Formula	Space group	Case	Method	Remark	Volume [Å³ per atom]	experimental value
ordered In0.5Ga0.5Sb	P3m1	-	MS2	-	31.3	-
HfTiN2	P-6m2	-	PET-OMAD-S (machine-learned potential)	-	10.3	-
Fe3Co2	C2/m	+1% biaxial strain in the (010) plane	PBE	-	11.6	-
ordered Hf0.4Zr0.2Ti0.4N	Cm	-2.4% biaxial strain parallel to (010)	PBE	-	10.6	-
ordered PbS0.2Te0.8	I4/mmm	-0.75% biaxial strain parallel to (001)	PBE	-	33.4	-
AlW3	Fm-3m	-	PBE	-	15.8	-
Ta3WSi2	C2	-	r2SCAN	-	15.6	-
Pb2ZrTiO6	I4mm	-	PBE	-	14.0	-
indium(III) phosphide	R-3m	-	PBE	-	26.5	InP (F-43m): volume = 25.27 Å³/atom (diffraction)
ordered Sn0.25Si0.25Ge0.5	P3m1	uniaxial strain ε = +3% along [11-20]	GFN1-xTB (tight binding)	-	25.9	-
Cd3Zn2Se5	R3m	+0.5% biaxial strain in the (11-20) plane	PBEsol	-	26.0	-
ordered Hf0.25Zr0.5Ti0.25O2	P-42m	+1.5% biaxial strain parallel to (001)	PBE	-	11.2	-
Li2BaSrCl6	P4/mmm	-	PBEsol	-	21.5	-
bismuth	P6_3/mmc	-	PBE	-	31.6	Bi (R-3m): volume = 35.39 Å³/atom (diffraction)
Ni2InSb	P2_1	-	MACE-MPA-0 (machine-learned potential)	doubtful: it relaxed to a cell whose proportions differ from the given one's by over 8%	16.8	-
Na3Cl2I	P-3m1	+2.4% biaxial strain parallel to (0001)	LDA	-	24.2	-
thortveitite-type indium disilicate	-	-1.5% biaxial strain parallel to (100)	PET-OMat-S (machine-learned potential)	-	12.2	unstrained In2Si2O7 (C2/m): volume = 11.89 Å³/atom (300 K, diffraction)
YAl2Si2	P-3m1	-	SevenNet-l3i5 (machine-learned potential)	-	20.2	volume = 20.06 Å³/atom (diffraction)
AuCu3-type YSn3	Pm-3m	-	PBE	-	26.4	-
SrGeCO	P3m1	-	MACE-MPA-0 (machine-learned potential)	-	16.8	-
PtAu	Pm-3m	-	LDA	-	15.6	-
ordered W0.5Mo0.5O3	Fm-3m	+1% biaxial strain parallel to (001)	PBEsol+U	-	13.9	-
PtFeSn2O6	Cmmm	-	PBE+U	-	12.7	-
LiYAgP2	Pmmm	+1% uniaxial strain along [010]	vdW-DF-cx	-	17.3	-